First-principles data

When the (11-20) face of MoP (molybdenum phosphide) in P-6m2 (9.6-Å-thick slab) is calculated with revPBE, the electronic DOS in a window of about ±0.2 eV centered on the Fermi energy is 0.863 states/eV per atom.
We ran PBE+D3(BJ) on a sheet of GaS in R-3m (2 layers) and found that its mean distance to the closest neighbouring atom is 2.346 Å, its thickness between the outermost atoms is 12.32 Å and its average interlayer spacing is 7.699 Å.
We ran r2SCAN on the (10-10) face of VMoN2 (vanadium molybdenum nitride) in P-3m1 (4.8-Å-thick slab) and found that its specific surface energy is 2.2 J m-2.
When a two-dimensional structure of ordered Hf0.75Zr0.25S2 in P-3m1 (layer count 2) is calculated with GLLB-SC, the electron effective mass m* is 0.48 m₀.
Experiment gives VO2 (P21/c) a work function of 4.81 eV. We ran LDA on the (100) surface of rutile VO2 in P42/mnm (9.2 Å film) and found that its work function Φ is 5.9 eV.
When LiSbSn2O6 in R3 is calculated with PBE, the single-crystal elastic constant C33 is 141.6 GPa, the single-crystal elastic constant C44 is 42.98 GPa, the Poisson's ratio (Voigt–Reuss–Hill average) is 0.297, the polycrystalline longitudinal sound velocity is 4.851 km/s, the polycrystalline shear wave velocity is 2.607 km/s and the Debye temperature ΘD from the average sound velocity is 368.9 K.
When the (001) Al4GeO8 surface in C2/m (15.1-Å-thick slab) is calculated with PBE, the ionization energy is 6.6 eV.
When a sheet of TaPtAs2Br2 in Pm (1 layer) is calculated with LDA (remark: doubtful), the work function Φ is 5.2 eV.
We ran SevenNet-l3i5 (machine-learned potential) on Zn4SnCdMg2O8 in P1 and found that its bulk modulus is 101 GPa.
When a V_Te× center in ordered CdSe0.5Te0.5 in P-4m2 (biaxially strained by +2% in the (001) plane, cell of 32 atoms) is calculated with LDA, the theoretical widest DOS gap near the Fermi level EF is 0.949 eV and the theoretical E_LUMO − E_HOMO is 0.949 eV.
Experiment gives bulk CuAlTe2 (I-42d) a band gap of 2.06 eV. We ran HSE06 on the (110) face of CuAlTe2 (copper aluminum telluride) in I-42d (8.5-Å-thick slab) and found that its theoretical minimum direct energy gap is 2.001 eV.
When ordered Si1.5Ge1.5N4 in Pm is calculated with PBEsol, the mean separation ⟨d⟩ between silicon and its 4 closest neighbors is 1.750 Å and the mean separation ⟨d⟩ between germanium and its 4 closest neighbors is 1.829 Å.
We ran PET-MAD-S 1.6 (machine-learned potential) on a Sb_Ga× center (site 4 of 4) in Ga4Al3Sb7 (gallium aluminum antimonide) in Cm (42-atom supercell, elemental reference states) and found that its defect formation enthalpy ΔHf is 1.6 eV.
When the (110) zinc blende GaSb surface (17.3-Å-thick slab) is calculated with rVV10 (remark: doubtful: it includes the strain energy of another functional's geometry), the specific surface energy is 0.6 J m-2.
We ran PBE on a N_C center (next to 3 Si and 1 Ta) in TaSiC2 in P3m1 (substituted fraction x = 1/18) and found that its ΔE_sub is -1.0 eV.
When the Ni-Au-In compound Ni3AuIn2 in I4mm is calculated with MACE-MPA-0 (machine-learned potential), the enthalpy of formation is 0.0 eV atom⁻¹.
When a two-dimensional structure of Janus SnSSe in P3m1 (layer count 2) is calculated with PBE+D3(BJ), the cleavage energy is 0.4 J m-2.
When the (10-10) face of TiNbC2 (titanium niobium carbide) in R-3m (5.4-Å-thick slab) is calculated with PBEsol, the theoretical band gap is 0.0 eV.
When the (110) surface of chalcopyrite MgSiAs2 in I-42d (8.4 Å film) is calculated with r2SCAN, the ionization energy is 5.4 eV.
We ran PET-OMAD-S (machine-learned potential) on ordered Ga0.5Al0.5P0.5Sb0.5 in P3m1 (remark: without LO-TO splitting) and found that its highest optical phonon frequency at Γ is 402 1/cm.
We ran PBEsol on a V_Ga× center in spinel Ga2CdO4 in Fd-3m (28-atom supercell) and found that its average outward displacement of the defect's nearest neighbors is 0.244 Å and its largest host-atom relaxation distance is 0.282 Å.
When a Sn_Si center (4-fold site) in ordered Si2.5Ge0.5C2 in I-4 (substituted fraction x = 1/20) is calculated with PBE, the unit-cell parameter a is 7.325 Å, the c lattice constant is 4.665 Å, the mean dopant-site bond length (CN = 4) is 2.182 Å and the change in average atomic volume is 2.340 %.
When the (110) c-BP surface (6.4-Å-thick slab) is calculated with PBE, the specific surface energy is 1.9 J m-2.
We ran vdW-DF on the (11-20) face of LaCo2Ge (lanthanum cobalt germanide) in R-3m (4.0-Å-thick slab) (remark: doubtful: it includes the strain energy of another functional's geometry) and found that its specific surface energy is 1.4 J m-2.
Experimentally, SiO2 (phase not stated) has a band gap of 9.0 eV (300 K). We ran PBE0@PBE on SiO2 in I-4 and found that its theoretical band gap is 8.2 eV.
When a Cd_Al center in a sheet of MgAl2H8 (magnesium aluminum hydride) (substituted fraction x = 1/8) is calculated with PBEsol (remark: doubtful), the conduction band minimum below the vacuum level is 5.7 eV.
When the (101) tetragonal WSi2 surface in I4/mmm (14.8-Å-thick slab) is calculated with PBEsol, the mean distance to the closest neighbouring atom is 2.568 Å, the film thickness measured between the outermost atomic centers is 13.65 Å and the shortest interatomic distance is 2.530 Å.
When Sc3GaN4 in I4/mmm is calculated with r2SCAN, the volume per atom is 11 Å^3/atom.
When the (100) face of VWN2 (vanadium tungsten nitride) in Imm2 (5.6-Å-thick slab) is calculated with r2SCAN, the mean distance to the closest neighbouring atom is 2.016 Å, the film thickness measured between the outermost atomic centers is 4.028 Å and the shortest interatomic distance is 1.962 Å.
We ran PBEsol on a Zn_Mg center in inverse spinel Fe2MgO4 in Imma (substituted fraction x = 1/4) and found that its net μ_spin per cell is 0.003 Bohr magnetons and its maximum spin magnetic moment on a single atom is 3.678 Bohr magnetons.
We ran LDA on the (11-20) face of SrMg2N2 (strontium magnesium nitride) in P-3m1 (7.3-Å-thick slab) and found that its conduction band minimum below the vacuum level is 3.0 eV.
Experiment gives SnCl2 (Pnma) a band gap of 3.9 eV (300 K, diffuse reflectance). We ran GLLB-SC on cotunnite-type SnCl2 in Pnma and found that its theoretical widest DOS gap near the Fermi level EF is 4.931 eV and its theoretical E_LUMO − E_HOMO is 4.931 eV.